According to GGA-PBE, tetragonal LaOCl [P4/nmm, No. 129] has a static permittivity of 17.9. Measurements on LaOCl (P4/nmm) find a static permittivity of 10.8 (nanostructure, along c).
According to GGA-PBE, HfO₂ [P4₂/nmc, No. 137] (-1% biaxial strain in the (110) plane) has a static permittivity of 98.1. In the lab, unstrained HfO2 (phase not stated) shows a static permittivity of 24.
According to GGA-PBE, B1 NaBr (+3% uniaxial strain along [001], other dimensions held) has a static permittivity of 8.0. Measurements on unstrained NaBr (Fm-3m) find a static permittivity of 6.28.
At the r²SCAN level, SrKCO₃F [P6̄m2, No. 187] (+0.75% uniaxial strain along [0001]) shows a static permittivity of 10.4.
At the GGA-PBE level, vacancy-ordered double perovskite Rb2PdCl6 [Fm-3m] shows a static permittivity of 7.1.
According to r²SCAN, Ge5SiN8 [I-4] has a static permittivity of 10.6.
According to RPBE, rutile-type ZrO₂ [P4₂/mnm, No. 136] has a static permittivity of 51.2. When ZrO2 (tetragonal, P42/nmc) is measured, the static permittivity is 26 (ceramic, 298 K, at 100 kHz).
At the GGA-PBEsol level, ordered Mg₀.₅Zn₀.₅O [P4/mmm, No. 123] (+1.5% uniaxial strain along [110]) shows a static permittivity of 17.1.
According to GGA-PBEsol, SnSiO4 [P21/c] (at 2 GPa) has a static permittivity of 14.6.
At the GGA-PBE level, SnTiO₄ [Pnc2, No. 30] (-0.8% uniaxial strain along [010]) shows a static permittivity of 22.5.
At the GGA-PBEsol level, Al₂ScN₃ [P3m1, No. 156] shows a static permittivity of 10.4.
At the GGA-PBE level, Cd₃SSe₂ [Imm2, No. 44] (remark: doubtful) shows a static permittivity of 11.7.
At the GGA-PBEsol level, ThCN [C2/m, No. 12] (+1% biaxial strain in the (100) plane) (remark: doubtful: the cell isn't fully relaxed) shows a static permittivity of 20.1.
At the r²SCAN level, MgCdSe2 [R3m] (-0.5% biaxial strain in the (10-10) plane) shows a static permittivity of 8.1.
According to GGA-PBEsol, LuYO3 [P3m1] has a static permittivity of 19.0.
According to GGA-PBEsol, AlNO₄ [I4̄, No. 82] has a static permittivity of 5.2.
According to GGA-PBEsol, Ga₂BP₃ [Imm2, No. 44] (-3% biaxial strain in the (001) plane) (remark: doubtful) has a static permittivity of 12.1.
According to GGA-PBEsol, Mg₃PSb [P3m1, No. 156] (at 2 GPa) (remark: doubtful) has a static permittivity of 23.2.
According to DFT-LDA, alpha-quartz GeO2 [P3121] has a static permittivity of 6.5. In the lab, GeO2 (phase not stated) shows a static permittivity of 7.44 (in the basal plane, 298 K, infrared).
According to GGA-PBE, B1 RbI has a static permittivity of 5.7. In experiments on RbI (Fm-3m), the static permittivity is 5 (at 2 MHz).
According to GGA-PBE, wurtzite ZnTe [P6₃mc, No. 186] (remark: doubtful) has a static permittivity of 11.6. Measurements on ZnTe (zincblende) find a static permittivity of 10.1 (unclamped).
According to DFT-LDA, NaNCO [R3m] (+2.4% uniaxial strain along [0001]) has a static permittivity of 4.3.
At the GGA-PBE level, cubic Rb₂SiF₆ [Fm3̄m, No. 225] (+0.5% uniaxial strain along [001]) shows a static permittivity of 5.9.
At the DFT-LDA level, WCs₄TeO₆ [P3, No. 143] shows a static permittivity of 7.5.